First-principles data

PET-OMat-S (machine-learned potential) gives ZrCuSn [P63mc] a G_VRH of 61.12 GPa, an E_Hill of 152.8 GPa, an elastic constant C11 of 187.6 GPa, an elastic constant C12 of 72.79 GPa, an elastic constant C13 of 65.10 GPa and an elastic constant C33 of 143.9 GPa. PBEsol predicts that ScY4N5 [I4/m, no. 87] has a cell volume per atom of 13.7 Å3/atom. PBEsol predicts that HfNbAg [P4/nmm] has a cell volume per atom of 18.3 Å3/atom. PET-OMat-S (machine-learned potential) gives Rh3Pd3Zn3In2Ga [Cmm2, no. 35] a bulk modulus B_0 of 143 GPa. r²SCAN gives titanium dioxide(B) (remark: without LO-TO splitting) an ω_max(Γ) of 851 1/cm. In the lab, TiO2 (C2/m) shows a highest zone-centre phonon of 857 cm⁻¹ (nanostructure, Raman spectroscopy). HISS predicts that chalcopyrite cadmium germanium phosphide [I-42d, no. 122] (-2% biaxial strain in the (110) plane) has a softest optical mode frequency at q = 0 (negative if unstable) of 70.24 1/cm. r²SCAN predicts that SrMgNI [P-6m2, no. 187] (remark: without LO-TO splitting) has an ω_max(Γ) of 478 1/cm. DD-r2SCANH gives Ca2AlTaO6 [Fm-3m, no. 225] a calculated bandgap of 6.27 eV.